First-principles data

Compound, Symmetry, System, Theory, Remark, Result, measured
NaCl-type scandium monosulfide, -, pressurized to 4 GPa, r²SCAN, -, bulk resistivity at room temperature 27.8 uOhm cm, ScS (Fm-3m) at ambient pressure: resistivity 20 μΩ cm (300 K)
Ti₂Cd, "I4/mmm, no. 139", -, LAK, doubtful: it includes the strain energy of another functional's geometry, formation energy 0.02 eV/atom, -
LiH, Fm-3m, -, GGA-PBEsol, -, average volume per atom 7.8 Å^3/atom, volume 8.16 Å³/atom (diffraction)
δ-HAlO₂, "Pmn2₁, no. 31", (001) in-plane biaxial strain of +1.5%, PBE+D3(BJ), -, average volume per atom 7.3 Å^3/atom, unstrained HAlO2 (Pmn21): volume 7.05 Å³/atom (diffraction)
GaBAs₂, "P4̄m2, no. 115", (001) in-plane biaxial strain of -2.4%, r²SCAN, -, average volume per atom 17.4 Å^3/atom, -
GaBNP, "P3m1, no. 156", (0001) in-plane biaxial strain of +3%, GGA-PBEsol, -, a-axis length 3.275 angstrom; c-axis lattice parameter 5.317 angstrom; density 4.220 g cm⁻³; average nearest-neighbor distance 1.796 angstrom; minimum distance from P to its nearest neighbors 2.024 angstrom; maximum first-shell P–neighbour separation r_max 2.024 angstrom, -
V3Co, Pm-3n, on the lattice of V3Ir, r²SCAN, -, total magnetic moment per atom 0.04 μB/atom, -
B1 potassium chloride, -, pressurized to 2 GPa, GGA-PBEsol, -, bulk modulus B 28 GPa, "KCl (rocksalt, Fm-3m) at ambient pressure: bulk modulus 17.4 GPa (293 K)"
CaC₂ (calcium carbide), "I4/mmm, no. 139", -, MACE-MPA-0 (machine-learned potential), -, elastic stiffness c44 4.88 GPa; ν_H 0.350, -
ScAlN₂, "R3̄m, no. 166", (0001) in-plane biaxial strain of -2.4%, GGA-PBEsol, -, aggregate shear-wave velocity V_S 6.479 km/s; elastic-constant Debye temperature T_D 1013 K, -
TiWC, "I4̄m2, no. 119", -, GGA-PBEsol, -, formation energy -0.42 eV/atom, -
rock-salt cesium iodide, -, -, revTPSS, -, VRH shear modulus G 3.97 GPa; E_Hill 10.23 GPa; elastic stiffness c11 19.19 GPa; elastic stiffness c12 2.51 GPa; elastic stiffness c44 2.29 GPa, "CsI (CsCl type, Pm-3m): shear modulus 7.3 GPa; CsI (cubic, Pm-3m): Young's modulus 18 GPa (293 K, polycrystal average from single-crystal data)"
4H-Ag, P63/mmc, -, GGA-PBEsol, -, elastic stiffness c13 79.94 GPa; elastic stiffness c33 190.7 GPa; elastic stiffness c44 27.20 GPa; ν_H 0.365; isotropic aggregate V_P 3.960 km/s; aggregate shear-wave velocity V_S 1.825 km/s, "Ag (Fm-3m): Poisson's ratio 0.38 (bulk), longitudinal speed of sound 3.6 km/s (approximate), transverse speed of sound 1610 m/s (298 K)"
CdBeSSe, P3m1, -, GGA-PBE, without LO-TO splitting, highest-frequency Γ mode without LO–TO splitting 505 cm^-1, -
wurtzite gallium nitride, "P6₃mc, no. 186", -, AM05, -, average volume per atom 11.5 Å^3/atom, volume 11.52 Å³/atom (diffraction)
BN, F-43m, at 8 GPa, GGA-PBEsol, -, average volume per atom 5.8 Å^3/atom, BN (F-43m) at ambient pressure: volume 5.91 Å³/atom (diffraction)
CsBr, Fm-3m, on the lattice of CsI, DFT-LDA, doubtful, directionally averaged hole effective mass (harmonic mean) 1.799 m0, -
Na2Te, Fm-3m, at 3 GPa, GGA-PBEsol, -, "lowest q = 0 optical phonon frequency ν_opt (minus sign if imaginary) 171.0 cm^-1; mean phonon thermal conductivity κ_ph at a temperature of 300 K 6.747 W/(m K); κ_l,avg (300 K, no isotope scattering) 6.888 W/(m K)", -
CaF2-type cobalt disilicide, -, pressurized to 10 GPa, vdW-DF-cx, -, lowest q = 0 optical phonon frequency ν_opt (minus sign if imaginary) 368.1 cm^-1, -
rock-salt lithium chloride, -, -, GGA-PBEsol, -, effective mass of electrons 0.46 m0, -
rock-salt cesium hydride, "Fm3̄m, no. 225", -, HSE, -, calculated E_g (direct) 2.800 eV, band gap 4.4 eV (at zero pressure)
LuHgSn, "F4̄3m, no. 216", -, PET-OMAD-S (machine-learned potential), -, lowest q = 0 optical phonon frequency ν_opt (minus sign if imaginary) 107.0 cm^-1, -
alpha-Ta2C, P-3m1, -, GGA-PBE, doubtful, mean Fermi speed 4.053 10⁵ m/s, -
ScAl₂N₃, "P3̄m1, no. 164", -, GGA-PBEsol, -, VRH shear modulus G 176.6 GPa; E_Hill 425.6 GPa; elastic stiffness c11 504.9 GPa; elastic stiffness c12 126.6 GPa; elastic stiffness c13 84.95 GPa, -